DFT results

## InGaZnO4 (R3m), +2.4% biaxial strain in the (0001) plane, other dimensions held
DFT-PBEsol results
remark: without LO-TO splitting
highest optical phonon frequency at Γ: 591 cm-1

## Na2V3S6Te (P-62m)
PET-MAD-S 1.6 (machine-learned potential) results
remark: without LO-TO splitting
highest optical phonon frequency at Γ: 464 cm-1

## GaRu2Al (Fm-3m), on the lattice of GaNi2Al
DFT (r2SCAN) results
remark: without LO-TO splitting
highest optical phonon frequency at Γ: 399 cm-1

## hexagonal WMoS2Se2 (#187), -1% (0001) biaxial strain
PET-OMAD-S+D3(BJ) (machine-learned potential) results
remark: without LO-TO splitting
highest optical phonon frequency at Γ: 459 cm-1

## cubic SrTiO3 (#221), +2.4% biaxial (001) strain at constant perpendicular cell length
DFT-PBE results
remark: without LO-TO splitting
highest optical phonon frequency at Γ: 483 cm-1
measured: unstrained SrTiO3 (cubic perovskite, Pm-3m): highest zone-centre phonon = 546 cm⁻¹ (earlier experimental reports)

## HfSnO4 (Cmmm), -1% uniaxial strain along [001]
DFT-PBE results
remark: without LO-TO splitting
highest optical phonon frequency at Γ: 741 cm-1

## tetragonal GeSi3 (#115), +3% biaxial (100) strain at constant perpendicular cell length
DFT-PBE results
remark: without LO-TO splitting
highest optical phonon frequency at Γ: 455 cm-1
measured: Si0.75Ge0.25 (diamond-type random alloy, Fd-3m): highest zone-centre phonon = 502 cm⁻¹ (film, 300 K, Raman scattering)

## rhombohedral Sn2SSe (#166)
DFT-PBEsol results
remark: without LO-TO splitting
highest optical phonon frequency at Γ: 182 cm-1